* Mo<sub>3</sub>VS<sub>8</sub> (P-6m2), (0001) in-plane biaxial strain of +0.75%: PBEsol density of states N(E) averaged over approximately E<sub>F</sub> ± 0.4 eV 0.176 states/eV per atom, electron spin polarization in an energy window around E<sub>F</sub> -15.18 %, maximum local spin moment 0.599 μB
* ZrVCu<sub>2</sub>Sn<sub>4</sub> (P4mm): PBEsol bulk modulus B<sub>0</sub> 108 GPa
* Y<sub>8</sub>P<sub>4</sub>TeSe<sub>3</sub> (Imm2), pressurized to 2 GPa: PBEsol density of states N(E) averaged over approximately E<sub>F</sub> ± 0.4 eV 0.353 states/eV per atom
* PbSn<sub>5</sub>Se<sub>6</sub> (C2/m): PBEsol cell volume per atom 26.6 A^3/atom
* Mg<sub>3</sub>Cd<sub>2</sub>HgSe<sub>6</sub> (P3m1): LDA electron effective mass 0.09 m₀
* In4B2P5Sb (P3m1): r2SCAN heat of formation 0.09 eV per atom
* Cd<sub>4</sub>S<sub>2</sub>SeTe (P3m1), [0001] axis strained uniaxially by -2%: PBEsol cell volume per atom 27.4 A^3/atom
* Rb<sub>2</sub>VSeCl<sub>5</sub> (I4mm): r2SCAN (remark: doubtful) electron effective mass 2.95 m₀
* InSbSTe<sub>2</sub> (Imm2): r2SCAN (remark: doubtful: it relaxed to a cell whose proportions differ from the given one's by over 8%) density of states N(E) averaged over approximately E<sub>F</sub> ± 0.2 eV 0.337 states/eV per atom
* TaPtS<sub>4</sub> (P2/m), pressurized to 2 GPa: HSE06+D3(BJ) calculated E<sub>g</sub> 0.00 eV
* ZnSnN<sub>2</sub> (zinc tin nitride) (P2<sub>1</sub>/c): SevenNet-0+D3(BJ) (machine-learned potential) (remark: without LO-TO splitting) ω<sub>max</sub>(Γ) 637 1/cm
* Pt<sub>2</sub>NiSn (P4/mmm): PBEsol+DMFT calculated E<sub>g</sub> 0.00 eV
* Cs<sub>2</sub>RbKCd<sub>4</sub>P<sub>4</sub> (C2/m), (010) in-plane biaxial strain of +2%: r2SCAN calculated minimum vertical band gap 0.483 eV
* SrCr<sub>2</sub>NiF<sub>8</sub> (Cmmm): PBEsol (remark: doubtful) maximum local spin moment 3.017 μB
* CsCl-type FeCo: PBEsol cell volume per atom 10.9 A^3/atom; vs observed: volume 11.66 Å³/atom (diffraction)
* Sc4Ni3In (R-3m), on the lattice of Sc4Pd3In: r²SCAN+rVV10 density of states N(E) averaged over approximately E<sub>F</sub> ± 0.2 eV 0.650 states/eV per atom
* AuInGa<sub>4</sub>Se<sub>8</sub> (P-42m): PET-OMAD-S (machine-learned potential) (remark: without LO-TO splitting) ω<sub>max</sub>(Γ) 272 1/cm
* RePd5 (Cmmm), +1.2% biaxial strain in the (001) plane: r2SCAN cell volume per atom 14.9 A^3/atom
* WAl<sub>5</sub> (R32): PBEsol calculated E<sub>g</sub> 0.00 eV
* Fe<sub>3</sub>Au<sub>8</sub> (C2/m), AFM, alternating (010) planes: r²SCAN+rVV10 magnetic moment 0.00 μ_B/atom
* Gd<sub>2</sub>HfN<sub>2</sub>S<sub>2</sub> (I4/mmm): r2SCAN magnetic moment 2.00 μ_B/atom
* Co<sub>8</sub>Fe<sub>4</sub>GaSi<sub>3</sub> (Pm-3m): SevenNet-0 (machine-learned potential) bulk modulus B<sub>0</sub> 207 GPa
* NbRu<sub>5</sub>Ge<sub>4</sub> (P4/mmm): HSE06 density of states N(E) averaged over approximately E<sub>F</sub> ± 0.2 eV 0.331 states/eV per atom
* BaCrS<sub>2</sub>O<sub>8</sub> (R-3): r2SCAN mass per unit volume 4.086 g/cm3, mean NN distance 1.652 Å, a 4.930 Å, lattice constant c 22.09 Å, ⟨d<sub>NN</sub>⟩ (Cr site, 6-fold coordination) 2.158 Å
* AlAgF<sub>6</sub> (R-3), [0001] axis strained uniaxially by -3%: PET-OMAD-S (machine-learned potential) strain energy 2.037 meV per atom, uniaxial stress (tension positive) -1.953 GPa
* TiMn2Te6 (C2/m), +4.5% shear strain between [010] and [001]: HSE06 maximum local spin moment 3.820 μB
* Cd<sub>4</sub>La<sub>3</sub>GdPd<sub>8</sub> (R-3m): LDA (VWN) density of states N(E) averaged over approximately E<sub>F</sub> ± 0.4 eV 0.566 states/eV per atom, electron spin polarization in an energy window around E<sub>F</sub> -15.07 %, maximum local spin moment 6.945 μB
* Ge<sub>7</sub>Si (P-4m2), +2% strain along the [100] axis, no transverse cell relaxation: PBEsol lowest optical phonon frequency at Γ (imaginary shown as negative) 67.19 1/cm
* Cs<sub>4</sub>Au<sub>2</sub>PAs (Amm2): PBEsol polycrystalline transverse sound velocity 1.000 km/s, elastic Debye temperature θ<sub>D</sub> 102.9 K
* Ir<sub>4</sub>CuNi<sub>3</sub> (Amm2): BLYP calculated E<sub>g</sub> 0.00 eV
* RuAuNi<sub>4</sub>Si<sub>6</sub> (Pmm2): PBEsol (remark: without LO-TO splitting) ω<sub>max</sub>(Γ) 430 1/cm
* Hf<sub>6</sub>CoSe<sub>2</sub> (P-62m): rVV10 (remark: without LO-TO splitting) ω<sub>max</sub>(Γ) 222 1/cm